First-principles data

When CaAgIrF₆ (space group P3̄1c, trigonal) is calculated with r2SCAN, the computed smallest direct band-gap energy E_g,dir is 2.41 eV and the computed band gap with SOC is 2.05 eV.
When CsCoHfS₃ (space group P2₁/m, monoclinic) is calculated with r2SCAN, the computed smallest direct band-gap energy E_g,dir is 0.81 eV and the computed band gap with SOC is 0.70 eV.
When Tl3Ba2US6 (space group C2/m) is calculated with HSE06, the computed smallest direct band-gap energy E_g,dir is 2.35 eV.
When Ca₂H₃Cl (space group P3̄m1, trigonal) is calculated with HSE06, the computed smallest direct band-gap energy E_g,dir is 2.71 eV and the computed band gap with SOC is 2.56 eV.
We ran HSE06 on CaC2O4 (space group C2/m) and found that its computed smallest direct band-gap energy E_g,dir is 5.09 eV and its computed band gap with SOC is 4.94 eV.
When GaH2P3O10 (space group P21/c) is calculated with HSE06, the computed smallest direct band-gap energy E_g,dir is 7.40 eV and the computed band gap with SOC is 7.39 eV.
When lanthanum orthoantimonate (LaSbO₄) (space group I4₁/a, tetragonal) is calculated with HSE06, the computed smallest direct band-gap energy E_g,dir is 4.59 eV, the computed band gap with SOC is 4.58 eV and the computed smallest same-k valence-to-conduction gap with SOC is 4.58 eV.
We ran HSE06 on Li₃OsBr₈ (space group C222, orthorhombic) and found that its computed smallest direct band-gap energy E_g,dir is 0.81 eV.
When silica (SiO₂) (space group P2₁3, cubic) is calculated with HSE06, the computed smallest direct band-gap energy E_g,dir is 7.58 eV and the computed band gap with SOC is 7.58 eV. Experimentally, SiO2 (P42/mnm) has an optical gap of 8.75 eV (single crystal, 290 K, optical absorption threshold). Experimentally, SiO2 (amorphous, fused silica) has a band gap of 8.9 eV.
We ran r2SCAN+rVV10 on BeIBr (space group Ima2, orthorhombic) and found that its computed smallest direct band-gap energy E_g,dir is 5.04 eV and its computed band gap with SOC is 4.72 eV.
We ran HSE06 on RaHgF₄ (space group C2/c, monoclinic) and found that its computed smallest direct band-gap energy E_g,dir is 4.41 eV, its computed band gap with SOC is 4.26 eV and its computed smallest same-k valence-to-conduction gap with SOC is 4.27 eV.
When niobium tetraiodide (NbI₄) (space group Cmc2₁, orthorhombic) is calculated with HSE06, the computed smallest direct band-gap energy E_g,dir is 1.03 eV, the computed band gap with SOC is 0.76 eV and the computed smallest same-k valence-to-conduction gap with SOC is 0.80 eV.